Calculated properties

CoNiSi4 (R-3m) | DFT (PBEsol) | a 3.769 Å | unit cell dimension c 18.50 Å | volumetric mass density 5.034 g/cm3 | mean NN distance 2.290 Å | min. internuclear distance 2.275 Å
In3GaO6 (R3), neutral F interstitial, 40-atom cell | DFT (PBEsol) | max. displacement of host atoms 0.185 Å
TiSnS3Se (P3m1), neutral S vacancy (site 3 of 3), 24-atom cell | PBE+D3(BJ) | mean outward NN displacement Δr around the defect 0.281 Å | max. displacement of host atoms 0.286 Å
B20 GaPt | PET-MAD-S 1.6 (machine-learned potential) | ΔEf -0.67 eV atom⁻¹ [lab value: formation enthalpy -114.6 kJ/mol (298 K, direct synthesis calorimetry)]
LaSi2NbO8 (I-4m2) | optB88-vdW (remark: doubtful) | electron effective mass m* 3.16 mₑ
ZrHfSiO6 (P1, No. 1) | DFT (PBEsol) (remark: doubtful) | directionally averaged hole effective mass (harmonic mean) 3.722 mₑ
HfTa3C4 (Pm-3m), B substituting for C (next to 2 Hf and 4 Ta), 1 in 16 | DFT (r2SCAN) (remark: doubtful) | near-Fermi-level density of states (DOS, window half-width ≈ 0.4 eV) 0.288 states/eV per atom
W2VN3 (Amm2, No. 38), neutral W monovacancy (v_W) (site 1 of 2), 30-atom supercell, referenced to the pure elements | PET-MAD-S 1.6 (machine-learned potential) | E_form -2.41 eV
MgGeO3 (C2/m), (100) surface, 6.2 Å film | revPBE | electron affinity 3.89 eV
Ru2YSi2 (I4/mmm, No. 139), Hf on the Y site (Hf_Y), on 1 of 5 sublattice sites | DFT (PBEsol) | ΔE_sub 0.91 eV
diamond cubic Si (Fd-3m), neutral Si interstitial, 54-atom cell | DFT (PBE) | max. displacement of host atoms 0.088 Å
Zn2Cd3S2Se3 (Cm, No. 8) | PET-OMAD-S (machine-learned potential) (remark: without LO-TO splitting) | top zone-centre optical mode 310 cm⁻¹